DFT results

At the PET-OMat-S (machine-learned potential) level, SrCa3O4 (Pm-3m) (+3% biaxial strain in the (001) plane) shows an atomic volume of 15.8 A^3/atom.
According to r²SCAN+rVV10, Cu₃Ta (Fm3̄m) has an atomic volume of 12.9 A^3/atom.
According to PET-OMAD-S (machine-learned potential), HgPb₃STe₃ (Pm) has an atomic volume of 36.5 A^3/atom.
At the r²SCAN-L level, ScLa₃S (Pm3̄m) shows an atomic volume of 34.4 A^3/atom.
According to DFT (LDA), ScK₂RbCl₆ (R3̄) has an atomic volume of 29.2 A^3/atom.
At the WC level, Ag₃Pt (Pm3̄m) shows an atomic volume of 16.3 A^3/atom.
According to EAM (force field), tetrataenite (FeNi) (uniaxial strain ε = +3% along [100]) has an atomic volume of 10.4 A^3/atom. When unstrained FeNi (P4/mmm) is measured, the volume is 11.49 Å³/atom (diffraction).
According to DFT-PBEsol, Zr₃Sb (Pm3̄m) has an atomic volume of 21.3 A^3/atom.
At the TM level, CuPN₂ (I4̄2d) (uniaxial strain ε = +2.4% along [001]) shows an atomic volume of 9.6 A^3/atom.
According to HISS, Hf2Al (Amm2) has an atomic volume of 20.4 A^3/atom.
At the DFT-HSE06 level, hexagonal CdS shows an atomic volume of 25.5 A^3/atom. Measurements on it find a volume of 25.12 Å³/atom (diffraction).
According to DFT (LDA), Ti₂Se (P6₃/mmc) has an atomic volume of 16.5 A^3/atom. As measured, Ti2Se (Pnnm) has a volume of 16.46 Å³/atom (diffraction).
At the r²SCAN+rVV10 level, Li2PbF6 (P-31m) shows an atomic volume of 11.0 A^3/atom.
According to WC, ZnSrO₂ (P4/mmm) has an atomic volume of 13.6 A^3/atom. When ZnSrO2 (Pnma) is measured, the volume is 13.90 Å³/atom (diffraction).
According to r²SCAN+D3(BJ), TiHfS₂Se₂ (P3̄m1) has an atomic volume of 22.0 A^3/atom.
According to SCAN+rVV10, AlCu₂Ag (I4/mmm) has an atomic volume of 13.3 A^3/atom.